Compound; Symmetry; Functional; Average volume per atom [Å3/atom]; expt.
RbScS2; R-3m, #166; optB88-vdW; 24.3; volume = 23.98 Å³/atom (293 K, diffraction)